Simulation summary

Task: estimate the PET-OMat-S (machine-learned potential) result for Bi-IV (Cmce) (+0.5% biaxial strain in the (001) plane).
Answer: volume per atom 33 Å³ per atom
Experimentally, unstrained Bi (R-3m) has a volume of 35.07 Å³/atom (78 K, diffraction).

Q: What does optB86b-vdW give for cubic AuLiMgPd (F$\bar{4}$3m)?
A: The volume per atom is 16 Å³ per atom.

Task: estimate the PBE+D3(BJ) result for trigonal MoNbSe$_{3}$Te (P3m1).
Answer: volume per atom 21 Å³ per atom

Q: What does r²SCAN give for monoclinic As$_{2}$GaIn$_{3}$Sb$_{2}$ (Cm) ((010) in-plane biaxial strain of +1.2%)?
A: The volume per atom is 31 Å³ per atom.

Q: What does PBE+D3(BJ) give for orthorhombic BIn$_{3}$N$_{4}$ (Cmc2$_{1}$)?
A: The volume per atom is 12 Å³ per atom.

Q: What does SevenNet-l3i5 (machine-learned potential) give for orthorhombic PdSi?
A: The volume per atom is 15 Å³ per atom.
When it is measured, the volume is 14.51 Å³/atom (diffraction).

Q: What does DFT-LDA give for orthorhombic CTeZn$_{3}$ (Pmmm)?
A: The volume per atom is 16 Å³ per atom.

Task: estimate the GGA-PBEsol result for rhombohedral ordered Ge$_{0.75}$Si$_{0.25}$O$_{2}$ (R$\bar{3}$) ((10$\bar{1}$0) in-plane biaxial strain of -1%).
Answer: volume per atom 8 Å³ per atom

Q: What does GGA-PBE give for rhombohedral Co$_{3}$NiSi$_{4}$ (R3)?
A: The volume per atom is 11 Å³ per atom.

Task: estimate the PET-OMAD-S (machine-learned potential) result for orthorhombic ordered In$_{0.8}$Ga$_{0.2}$N (Imm2).
Answer: volume per atom 15 Å³ per atom

Task: estimate the GGA-PBE result for orthorhombic Al$_{2}$NiTi (Pmc2$_{1}$) ((100) in-plane biaxial strain of +3%).
Answer: volume per atom 15 Å³ per atom

Task: estimate the SevenNet-l3i5 (machine-learned potential) result for orthorhombic NbSi$_{8}$TaTi$_{6}$ (Pmm2).
Answer: volume per atom 15 Å³ per atom

Task: estimate the GGA-PBE result for Zr2V2GeSi (P4mm).
Answer: volume per atom 17 Å³ per atom

Task: estimate the PBE+D3(BJ) result for monoclinic InS (C2/m).
Answer: volume per atom 23 Å³ per atom
In experiments on InS (Pnnm), the volume is 23.29 Å³/atom (diffraction).

Task: estimate the GGA-PBEsol result for TaCo3 (R-3m) (+4.5% uniaxial strain along [0001]).
Answer: volume per atom 12 Å³ per atom
Experiment gives unstrained TaCo3 (R-3m) a volume of 12.21 Å³/atom (diffraction).

Q: What does revTPSS give for hcp Co (P6$_{3}$/mmc)?
A: The volume per atom is 10 Å³ per atom.
Experiment gives it a volume of 11.07 Å³/atom (diffraction).

Task: estimate the rigid-ion Morse (force field) result for Ca5ZnO6 (P-6m2).
Answer: volume per atom 16 Å³ per atom

Q: What does GGA-PBEsol give for monoclinic Ge$_{3}$HfN$_{8}$Si$_{2}$ (Pm)?
A: The volume per atom is 12 Å³ per atom.

Q: What does r²SCAN+D4 give for Li5BiO (F-43m) (at 8 GPa)?
A: The volume per atom is 14 Å³ per atom.

Task: estimate the MACE-MPA-0 (machine-learned potential) result for rhombohedral BiLiO$_{3}$ (R$\bar{3}$c) ((0001) in-plane biaxial strain of +2%).
Answer: volume per atom 13 Å³ per atom

Q: What does PET-MAD-S 1.6+D3(BJ) (machine-learned potential) give for rhombohedral Mg$_{3}$PbS$_{4}$ (R3m) (P = 6 GPa)?
A: The volume per atom is 23 Å³ per atom.

Q: What does EAM (force field) give for bcc Ta ((001) in-plane biaxial strain of +1%)?
A: The volume per atom is 18 Å³ per atom.
As measured, unstrained Ta (Im-3m) has a volume of 18.01 Å³/atom (diffraction).

Q: What does r²SCAN+rVV10 give for NbCo2Pt (P4/mmm)?
A: The volume per atom is 13 Å³ per atom.

Q: What does PET-MAD-S 1.6+D3(BJ) (machine-learned potential) give for columbite CaNb$_{2}$O$_{6}$?
A: The volume per atom is 12 Å³ per atom.
In the lab, it shows a volume of 12.41 Å³/atom (diffraction).